DFT results

orthorhombic platinum silicide (Pnma, no. 62), uniaxial strain ε = -2% along [001] / r²SCAN / volume 15.0 Å³/atom [lab value: unstrained PtSi (Pnma): volume 14.79 Å³/atom (diffraction)]
KAsTe₂ (R3m, no. 160) / TPSS / hole mass (harmonic mean over directions) 0.759 m_e
AuZn5 (P-62m), -1.5% biaxial strain in the (0001) plane, other dimensions held / HSE06 (remark: without LO-TO splitting) / highest zone-center phonon 209 cm-1
PtRbO₆I (P312, no. 149), ε_biax = -1.6% in the (11-20) plane / r²SCAN / static dielectric constant 6.7
Ba₃NAs (P6₃/mmc, no. 194) / HSE06 / calculated band gap 1.53 eV
Zr4CN2O (P2/m) / r²SCAN / resistivity at 300 K 21.2 μΩ cm
ordered Mg₀.₈Zn₀.₂O (R-3m, no. 166), ε_biax = -1.6% in the (0001) plane / PBEsol (remark: without LO-TO splitting) / highest zone-center phonon 687 cm-1
Na2SiP2 (Ibam) / r²SCAN / formation energy -0.52 eV/atom
Ag₇CuGe (Imm2, no. 44) / SevenNet-0 (machine-learned potential) / bulk modulus 90 GPa
AlLi₂NaF₆ (R-3, no. 148) / PBEsol / bulk modulus 60 GPa
PtTe (R-3m, no. 166) / rVV10 / density of states within about 0.2 eV of the Fermi level 0.510 states/eV per atom / mean Fermi velocity 7.454 10⁵ m/s
stannous chloride (C2/m, no. 12) / DD-RSH-CAM / calculated band gap 3.33 eV [lab value: SnCl2 (Pnma): band gap 3.9 eV (300 K, diffuse reflectance)]